Calculated properties

Task: estimate the HSE06 result for Li3BN2 [C2/m].
Answer: calculated band gap E_g 4.27 eV

Task: estimate the Boltzmann equation in r2SCAN, with Pt's mass set to 72.6 result for CaCl2-type PtO2 (temperature: 300, grain: 20, mass of: Pt, mass: 72.6).
Answer: average lattice thermal conductivity at 300 K (BTE, r2SCAN) with the atomic mass of one element changed 90.52 W m⁻¹ K⁻¹, lattice thermal conductivity along the most conductive direction at 300 K (BTE, r2SCAN, atomic mass of one element changed) 128.08 W m⁻¹ K⁻¹, κ_lat along the lowest-conductivity axis (T = 300 K, BTE, r²SCAN, mass of one atomic species changed) 70.57 W m⁻¹ K⁻¹, ratio of κ_ph along the most conductive direction to that along the least conductive at 300 K with one element assigned a different mass (Boltzmann transport, r²SCAN meta-GGA) 1.81, κ_lat (avg., isotopically pure, 300 K, r2SCAN-BTE, mass of one element modified) 91.35 W m⁻¹ K⁻¹ and mean phonon Γ/ω at 300 K (r2SCAN BTE, atomic mass of one species altered) 0.4 %

Task: estimate the r²SCAN result for MoB3 [R-3m].
Answer: r2SCAN logarithmically averaged phonon energy ħω_log 40.3 meV, clean-limit London penetration depth (r2SCAN) 39 nm, ξ_0 (clean limit, r2SCAN) 745 nm, relative spread of the superconducting gap Δ_k across the Fermi surface in r2SCAN 73 % and electron–phonon coupling constant times mean square phonon energy in r2SCAN 1160 meV²

Task: estimate the r²SCAN result for perovskite-type RbTaO3.
Answer: mass density 7.94 g/cm^3

Task: estimate the HSE06 result for Bi(C2O4)(OH) [Pnma].
Answer: volume per atom 12.2 Å³ per atom

Task: estimate the r²SCAN result for LiCu2Au [P4/nmm].
Answer: formation energy per atom -0.17 eV atom⁻¹

Q: What does r2SCAN+rVV10 give for MgRhAl [P4/nmm] (remark: the magnetic order is undecided)?
A: The largest atomic magnetic moment is 0.20 Bohr magnetons, the saturation magnetisation μ_0M_s is 0.06 T, the spin polarization ratio at the Fermi energy (absolute value) is 2 % and the energetic preference for ferromagnetism over the lowest-lying alternative ordering is 1.5 meV per magnetic atom.

Task: estimate the HSE06 result for SrSiF6 [R-3].
Answer: calculated min. direct gap 10.10 eV

Q: What does PBEsol give for NbZn2Ga [P4/mmm]?
A: The line resistivity at 8 nm linewidth and 300 K (square cross-section) is 26.6 uOhm cm.

Q: What does r²SCAN give for LaBiGeO5 [Cc]?
A: The mass density is 6.60 g/cm^3, the energy above the convex hull of competing phases is 59 meV per atom and the cohesive energy is 5.33 eV atom⁻¹.

Q: What does r²SCAN give for LiCa2AgP2 [Pnma]?
A: The mass density is 3.54 g/cm^3, the energy above the convex hull of competing phases is 30 meV per atom and the cohesive energy is 3.57 eV atom⁻¹.

Q: What does HSE06 give for MgAs2O4 [P4_2/mbc]?
A: The formation energy per atom is -1.72 eV atom⁻¹.

Task: estimate the PBEsol result for PtInTe [F-43m].
Answer: mass density 10.43 g/cm^3 and DOS at the Fermi level 0.52 per eV per atom

Q: What does r2SCAN+rVV10 give for ThSeS [Pnma]?
A: The calculated Kane energy at the minimum direct band gap is 0.00 eV.

Task: estimate the r²SCAN result for Ga3Si5P2 [R3m].
Answer: volume per atom 20.5 Å³ per atom

Task: estimate the r2SCAN with spin-orbit coupling result for CaAgSb [Pnma].
Answer: E_inv (r2SCAN, negative for inverted bands) 0.73 eV

Q: What does PBEsol give for CaPtSi3 [I4mm]?
A: The lowest principal resistivity ρ_min at 300 K (phonon scattering only) is 20.15 uOhm cm, the ρ_max/ρ_min over crystal directions is 1.35, the resistivity due to phonon scattering at 77 K, calculated with Ziman's formula is 2.80 uOhm cm, the phonon-limited temperature coefficient of resistivity α (300 K) is 0.39 % per K, the Drude transport lifetime τ_tr at T = 300 K is 9.9 fs and the Drude plasma frequency ω_p from PBEsol is 4.73 eV.

Task: estimate the PBEsol result for YCoGa2 [Cmcm].
Answer: lowest principal resistivity ρ_min at 300 K (phonon scattering only) 37.92 uOhm cm, ρ_max/ρ_min over crystal directions 1.92, resistivity due to phonon scattering at 77 K, calculated with Ziman's formula 8.95 uOhm cm, phonon-limited temperature coefficient of resistivity α (300 K) 0.36 % per K, Drude transport lifetime τ_tr at T = 300 K 6.9 fs and Drude plasma frequency ω_p from PBEsol 3.71 eV

Q: What does r²SCAN give for Li2ZnGe3 [Pna21]?
A: The volume per atom is 16.9 Å³ per atom.

Task: estimate the r2SCAN+rVV10 result for YTi2Ga4 [I4/mmm].
Answer: current spin polarization P (majority minus minority) 0.0 %, square root of the Fermi-surface average of v_F² 3.11 10⁵ m/s, minimum plasma energy ħω_p over all directions 2.56 eV, ρλ product 22.4 10⁻¹⁶ Ω m², resistivity times electron mean free path along the axis where the product is smallest 19.3 10⁻¹⁶ Ω m² and resistivity scaling figure of merit ρ_0 × λ (worst axis) 24.3 10⁻¹⁶ Ω m²

Q: What does r²SCAN give for La2MgTiO6 [P2_1/m] (remark: without LO-TO splitting)?
A: The highest phonon wavenumber at q = 0 (without LO–TO splitting) is 722 cm⁻¹.
As measured, La2MgTiO6 (P21/c) has a highest zone-centre phonon of 722.2 cm⁻¹ (powder, Raman).

Task: estimate the r²SCAN result for RbTl2F3 [P4/mmm].
Answer: total magnetic moment per atom 0.00 Bohr magnetons per atom

Q: What does r2SCAN+rVV10 give for BaLaCrS4 [I4mm]?
A: The VB1–VB2 splitting at the VBM is 0.01 eV, the minimum energy separation to the next conduction band for states near the CBM is 0.13 eV and the minimum splitting between the top two valence bands near the VBM is 0.00 eV.

Task: estimate the r²SCAN result for Li5Tl2 [R-3m].
Answer: highest Γ-point phonon frequency without LO–TO splitting 346 cm⁻¹, minimum optical vibrational frequency 47 cm⁻¹ and RMS phonon frequency 236 cm⁻¹